Simulation summary

crystal	symmetry	case	method	remark	result	expt.
TaPt	P4/nmm	-3% (100) biaxial strain	GGA-PBEsol	-	DOS within ~0.2 eV of E_F 0.512 states/eV per atom; avg. Fermi velocity v_F 5.205 10⁵ m/s; strain-induced change in total energy 22.02 meV per atom; average in-plane stress (tensile positive) -7.028 GPa	-
Au2Ga2Se3S	Cm	-	r²SCAN+D3(BJ)	-	CBM effective mass 0.55 m₀	-
Zr2IrNi3	R-3m	-	r²SCAN	-	frequency of the lowest Γ-point optical mode (negative values denote imaginary frequencies) 57.13 cm⁻¹	-
LaPtSbO6	P312	-	r²SCAN	without LO-TO splitting	ω_max(Γ) 678 cm⁻¹	-
La3Y3Zn3Al2Ga	Imm2	-	HSE	-	atomic volume 25.3 Å^3/atom	-
Y3RuAl3Sn2	P-62m	-	GGA-PBEsol	-	room-temperature resistivity 65.8 μΩ·cm	-
Al3NPSb	P3m1	-	WC	doubtful	DOS within ~0.2 eV of E_F 0.217 states/eV per atom	-
NaNiO2	P2_1/c	-	vdW-DF-C09	-	net magnetic moment μ 0.25 μ_B/atom	-
WMo3Se8	P-6m2	-1.5% uniaxial strain along [11-20]	rVV10	-	calculated minimum vertical band gap 1.252 eV	-
GeBi2Te4	R-3m	+0.75% uniaxial strain along [1-100]	GFN1-xTB (tight binding)	-	atomic volume 28.2 Å^3/atom	unstrained GeBi2Te4 (R-3m): volume = 29.61 Å³/atom (diffraction)
C15 ZrNi2	-	-	mBEEF	-	calculated E_g 0.00 eV	-
TlPbGaH6	P3m1	-	GGA-PBEsol	-	frequency of the lowest Γ-point optical mode (negative values denote imaginary frequencies) 26.83 cm⁻¹; ε_∞ (isotropic average) 9.916; directionally averaged long-wavelength refractive index 3.149	-